How well do first-principles methods describe PtSn4 (Ccce)?

Band gap
- calculated, TPSS: 0.00 eV
- calculated, DFT (LDA): 0.00 eV
- calculated, DFT-PBE: 0.00 eV
- calculated, TM: 0.00 eV
- calculated, r2SCAN+rVV10: 0.00 eV
- calculated, rSCAN: 0.00 eV
- calculated, DFT-r2SCAN: 0.00 eV
- calculated, revTPSS: 0.00 eV
- calculated, BLYP: 0.00 eV
- calculated, HSE12: 0.00 eV
- calculated, DFT-HSE06: 0.00 eV
- calculated, DFT-PBEsol: 0.00 eV
- calculated, rev-vdW-DF2: 0.00 eV
- calculated, LAK: 0.00 eV
- experiment: 0 eV (orthorhombic PtSn4 type, metallic, no gap)

Volume
- calculated, DFT-r2SCAN: 23.95 Å³/atom
- calculated, PET-OMat-S (machine-learned potential): 24.84 Å³/atom
- calculated, LAK: 25.56 Å³/atom
- calculated, MACE-MPA-0 (machine-learned potential): 24.52 Å³/atom
- calculated, DFT-HSE06: 23.62 Å³/atom
- calculated, revTPSS: 23.28 Å³/atom
- calculated, rev-vdW-DF2: 24.19 Å³/atom
- calculated, DFT (LDA): 22.93 Å³/atom
- calculated, DFT-PBE: 24.78 Å³/atom
- calculated, r2SCAN+rVV10: 23.54 Å³/atom
- calculated, r2SCAN+D3(BJ): 23.43 Å³/atom
- calculated, HSE12: 23.41 Å³/atom
- calculated, DFT-PBEsol: 23.44 Å³/atom
- calculated, vdW-DF-C09: 24.22 Å³/atom
- experiment: 23.39 Å³/atom (diffraction)

Debye temperature
- calculated, DFT-r2SCAN: 228 K
- experiment: 210 K (orthorhombic PtSn4-type, single crystal, calorimetric, specific heat)

Resistivity at 300 K
- calculated, the Boltzmann equation for a metal (on r2SCAN's electron-phonon coupling, with PBEsol's spin-orbit correction): 35.48 μΩ cm
- experiment: 42 μΩ cm (orthorhombic PtSn4 type, single crystal, 295 K, electrical transport)